Sc2MnSe4 in I41/amd, tetragonal by DFT (PBE) -> largest on-site spin moment 4.235 μB [lab value: Sc2MnSe4 (Fd-3m): ordered moment 3.57 μB (for Mn, 1.25 K, neutron powder diffraction)]
Na2MnCl4 in Pbam, orthorhombic by r2SCAN meta-GGA -> largest on-site spin moment 4.445 μB
Al4P3As in P-4m2, tetragonal, neutral P vacancy defect (Vac(P)) (site 2 of 2), (001)-oriented, in-plane biaxial strain of +1.5%, supercell size 32 atoms by DFT (PBE) -> largest on-site spin moment 0.050 μB
GdYIn2O6 in Cm, monoclinic by DFT (PBEsol) -> largest on-site spin moment 6.877 μB
CoCrS2Br2 in Pmm2, orthorhombic by DFT-LDA -> largest on-site spin moment 2.699 μB
LiMnPO4 in I-4, tetragonal, (100) slab, film thickness 4.8 Å by DFT (PBEsol) -> largest on-site spin moment 3.860 μB
rhombohedral BaTiO3, neutral Ba vacancy defect (Vac(Ba)), 35-site supercell by DFT (PBE) -> largest on-site spin moment 0.107 μB
Fe2TaVO8 in Amm2 by PBE+U -> largest on-site spin moment 4.231 μB
2H-SiC in P63mc, hexagonal, neutral C vacancy defect (Vac(C)), 36-site supercell by DFT-LDA -> largest on-site spin moment 0.017 μB
Na3MnCAsO7 in P21/m, monoclinic by HSE06 hybrid DFT -> largest on-site spin moment 4.587 μB
TiCl3, atomically thin sheet by RPBE -> largest on-site spin moment 0.888 μB
Li2Mn3NbO8 in C2/m, monoclinic by PW91+U -> largest on-site spin moment 3.828 μB
TiNbO4 in P-421m, tetragonal by HSE06 hybrid DFT -> largest on-site spin moment 0.563 μB
CoNiTi2O6 in R3, rhombohedral by optB88-vdW+U (remark: not the ground state) -> largest on-site spin moment 2.656 μB
CuCr4AlTe8 in I-4m2, tetragonal by HSEsol -> largest on-site spin moment 3.252 μB
GdLi in Pm-3m, (110) surface, 5.2 Å film by PW91 -> largest on-site spin moment 7.989 μB
La3VO6 in P-62m, hexagonal by r2SCAN meta-GGA -> largest on-site spin moment 1.761 μB
GeCr2SiTe6 in R3, rhombohedral by PBE0 -> largest on-site spin moment 3.341 μB
molysite (FeCl3) in R-3, rhombohedral, atomically thin sheet, 1-layer by rVV10 (remark: not the ground state) -> largest on-site spin moment 3.819 μB
Heusler MnCo2Si in Fm-3m, cubic, (110) slab, film thickness 7.8 Å by DFT-LDA -> largest on-site spin moment 2.996 μB
Mn5O8 in C2/m, monoclinic by HSE06 hybrid DFT -> largest on-site spin moment 3.913 μB [lab value: ordered moment 3.8 μB (for Mn, 9 K, neutron powder diffraction)]
Y2Sc2AlN5 in R3m, rhombohedral, C incorporated on the N sublattice (C(N)) (next to 3 Al and 3 Y), dopant: C, 20% by r2SCAN meta-GGA -> largest on-site spin moment 0.409 μB
MnCoSn2O6 in R3, rhombohedral by DFT (PBE) (remark: not the ground state) -> largest on-site spin moment 3.945 μB
SbNi2AlO6 in R3, rhombohedral, Zn incorporated on the Al sublattice (Zn(Al)), 1/4 substitution by DFT (PBE) -> largest on-site spin moment 1.488 μB